Computed values

Formula  Space group  Case  Functional  Volume [A^3/atom]  observed
tetragonal Cs2SeF2Br4  I4/mmm  -  rMS-RPBEl  40.4  -
tetragonal SnMo3  P4/mmm  -  N12  16.5  -
tetragonal Mn4Fe  I4/m  pressurized to 8 GPa  MEAM (force field)  11.7  -
monoclinic BiSn6Au3Sb2  C2/m  -  DFT-HSE06  26.0  -
GaSiS  R-3m  -  r2SCAN+rVV10  21.3  -
monoclinic KRbCs2F4  P2/m  -  DFT-HSE06  24.4  -
wolframite-type indium orthovanadate  -  (100) in-plane biaxial strain of -0.75%  PET-OMat-S (machine-learned potential)  11.4  unstrained InVO4 (Cmcm): volume 13.53 Å³/atom (diffraction)
Cs2SrCdBi2  P-4m2  -  LAK  46.4  -
orthorhombic ZnHg3SeTe3  Pmm2  (001) in-plane biaxial strain of +0.8%  Stillinger-Weber (force field)  31.1  -
Sn2HfGeN4  Cm  -  DFT-r2SCAN  15.4  -
tetragonal Ti3Si  I4/mmm  -  BEEF-vdW  15.7  -
LaN2  I4/mmm  -  r2SCAN+D4  14.3  -
rhombohedral Ru2Mo3Cr  R-3m  (11-20) in-plane biaxial strain of -1.2%  TM  14.4  -
orthorhombic AlGaB2N4  Amm2  (001) in-plane biaxial strain of +1.6%  DFT-PBEsol  8.4  -
ZrNbSi  Ima2  -  GAM  17.1  -
TaPd  P4/nmm  +0.8% uniaxial strain along [100]  DFT-r2SCAN  16.4  -